Calculated properties

Calculations on cubic perovskite CsHgF3 (Pm-3m) with DFT-PBE yield a m_e* of 0.34 m_0. With DFT-PBE, we obtain for rock-salt BaSe (Fm-3m) a polycrystalline shear modulus in the Voigt-Reuss-Hill approximation of 21.20 GPa, a VRH-averaged elastic modulus E of 53.15 GPa, a C11 of 80.07 GPa, a C12 of 13.93 GPa, a C44 of 15.62 GPa and a Poisson's ratio ν_H in the Hill approximation of 0.254. In the lab, LuPO4 (I41/amd) shows a band gap of 8.3 eV. Calculations on zircon-type LuPO4 (I41/amd) with r²SCAN+rVV10 yield a computed E_g^dir of 6.737 eV. With PBE0@PBE, we obtain for tetragonal InGaAl₂N₄ (I4̄) a computed electronic band gap of 3.90 eV. Calculations on cubic copper (Fm3̄m) with RPBE yield a density of electronic states g(E) within roughly 0.4 eV on either side of the Fermi level of 0.317 states/eV per atom. As measured, SiO2 (P3221) has a volume of 12.56 Å³/atom (298 K, diffraction). With rigid-ion Morse (force field), we obtain for beta-cristobalite SiO2 (I-42d) (remark: doubtful) a V/N of 17.0 Å³/atom. With PET-OMAD-S (machine-learned potential), we obtain for orthorhombic TaPd₂ (Immm) a formation energy from the elements of -0.50 eV per atom. When SiC (P63mc) is measured, the band gap is 3.2 eV (2H). With GW (G0W0 from PBEsol), we obtain for 2H-silicon carbide a computed electronic band gap of 3.14 eV. Calculations on trigonal CaMg₂As₂ (P3̄m1) (-0.75% biaxial strain in the (0001) plane) with PET-MAD-S 1.6 (machine-learned potential) yield an energy relative to the unstrained structure of 1.049 meV atom⁻¹ and an average of the two in-plane principal stresses (tension taken as positive) of -0.974 GPa. Calculations on Ba2AlTaO6 (Fm-3m) with DFT-PBE (remark: doubtful) yield a m_h* (harmonic average over directions) of 1.211 m_0. In the lab, unstrained GeTe (Fm-3m) shows a volume of 27.16 Å³/atom (diffraction). Calculations on α-germanium telluride (-2% uniaxial strain along [1-100]) with DFT-r2SCAN yield a V/N of 27.8 Å³/atom. When unstrained TaC (Fm-3m) is measured, the plasma energy is 7.9 eV (fit to optical phase data). With DFT-PBEsol, we obtain for cubic tantalum carbide (-1.6% biaxial strain in the (001) plane) a density of electronic states g(E) within roughly 0.2 eV on either side of the Fermi level of 0.306 states/eV per atom, a mean Fermi speed of 9.770 10⁵ m/s, a ħω_p (directional average) of 8.482 eV, a ħω_p,ab of 8.536 eV, an intraband plasma frequency ω_p (E ∥ c) of 8.372 eV and a product of resistivity and electron mean free path, averaged over directions of 6.759 10⁻¹⁶ Ω m².